BEEF-vdW run on intermetallic ScPdIn2, (001)-oriented film, around 11 Å in thickness, indices relative to the ordered structure's axes, outermost In exchanged for Al finished: work function = 4.3 eV
LDA run on Ba3SnCl2 (barium tin chloride) in Immm, no. 71, (001) slab, slab thickness = 13.7 Å finished: ionization energy = 1.0 eV
HSE06 run on intermetallic RuAl2 in I4/mmm, no. 139 finished: theoretical widest gap near the Fermi level = 0.448 eV, theoretical gap between filled and empty levels = 0.448 eV; vs experiment: RuAl2 (Fddd): band gap 0.3 eV (polycrystal, 95% dense, Arrhenius fit of resistivity above 500 K)
HSE06 run on LaYS2 (lanthanum yttrium sulfide) in R-3m, no. 166, (11-20) slab, slab thickness = 5.9 Å finished: density of states within about 0.2 eV of the Fermi level = 0.429 states/eV per atom
HSEsol run on Hf3Nb4C2N5 in Cm, no. 8 finished: density of states within about 0.4 eV of the Fermi level = 0.263 states/eV per atom
PBEsol run on intermetallic Fe2PtPdNi8 in P4/mmm, no. 123, neutral vacant Ni site (site 3 of 3), 48-atom host supercell finished: density of states within about 0.4 eV of the Fermi level = 1.043 states/eV per atom, spin polarisation near the Fermi level = -44.00 %, net spin moment of the cell = 43.84 μB, largest spin moment on one atom = 2.942 μB
PET-OMat-S (machine-learned potential) run on ZrTiPt2Si2 (zirconium titanium platinum silicide) in P-4m2, no. 115, N substituting for Si (site 2 of 2), 1 of 8 replaced finished: substitution energy = 3.5 eV
PBEsol run on FeCr2S4 in C2/m, (010) surface, 6.2 Å film (remark: doubtful) finished: magnetic moment = 0.2 μB per atom
r2SCAN run on (10-10) intermetallic Zr3NiCu2Al3 surface in P-62m, no. 189, slab thickness = 22.5 Å finished: work function = 3.3 eV
EAM (force field) run on TaTi3Co12 in Immm finished: transverse speed of sound in a polycrystal = 2.567 km/s, elastic Debye temperature = 369.4 K
MACE-MPA-0 (machine-learned potential) run on intermetallic TaNb2Mo8 in C2/m, no. 12 finished: highest zone-centre vibration of the computed cell = 255.0 cm⁻¹
r²SCAN+D3(BJ) run on MgAuIn in F-43m, Sn substituting for In, 1 in 16 (remark: doubtful) finished: density of states within about 0.4 eV of the Fermi level = 0.412 states/eV per atom
mBEEF run on intermetallic ThCd2 in P6/mmm, no. 191 (remark: doubtful) finished: density of states within about 0.2 eV of the Fermi level = 0.848 states/eV per atom, mean Fermi velocity = 4.214 10⁵ m/s
r²SCAN+rVV10 run on Ti4CrCN4 in C2/m, no. 12, neutral vacant Ti site (next to 2 C and 4 N), 30-atom supercell, referenced to the pure elements (remark: not the ground state; doubtful: it includes the strain energy of another functional's geometry) finished: formation energy = 4.6 eV
mTASK run on Cs2RuCl2Br4 in I4/mmm, no. 139 finished: density of states within about 0.4 eV of the Fermi level = 0.216 states/eV per atom, spin polarisation near the Fermi level = -99.86 %, largest spin moment on one atom = 1.705 μB
PBEsol run on Au3In2Sb in C2/m, neutral H interstitial, 36-atom cell (remark: doubtful) finished: density of states within about 0.4 eV of the Fermi level = 0.370 states/eV per atom
r2SCAN run on Ba3Be3As2PH3 in R3, no. 146 finished: electron effective mass = 0.81 electron masses
PBEsol run on Mg4SnSiO8 in P3m1, neutral O vacancy (site 4 of 4), 42-atom cell, from the pure elements finished: formation energy = 3.2 eV
TASK run on Na3Mg2BiO6 in C2/m, Cd substituting for Na (site 1 of 2), 1 in 12 finished: theoretical widest gap near the Fermi level = 3.007 eV, theoretical gap between filled and empty levels = 0.000 eV
PBEsol+D3(BJ) run on BaGeP2 in I-42d, no. 122 finished: formation energy = -0.6 eV per atom
HSE06 run on YSc2N3 (yttrium scandium nitride) in P4/nmm, no. 129, (100) slab, slab thickness = 9.8 Å finished: theoretical smallest direct gap = 1.499 eV
vdW-DF run on intermetallic MoPt3Cu2 in P4/mmm, no. 123 (remark: doubtful: it includes the strain energy of another functional's geometry) finished: formation energy = -0.2 eV per atom
r2SCAN run on Ba2As in Fm-3m, neutral Ba-on-As antisite, 24-atom cell, As-rich finished: formation energy = 7.4 eV
vdW-DF2 run on Sc3Te4 in C2/m, (001) surface, 18.8 Å film finished: theoretical band gap = 0.0 eV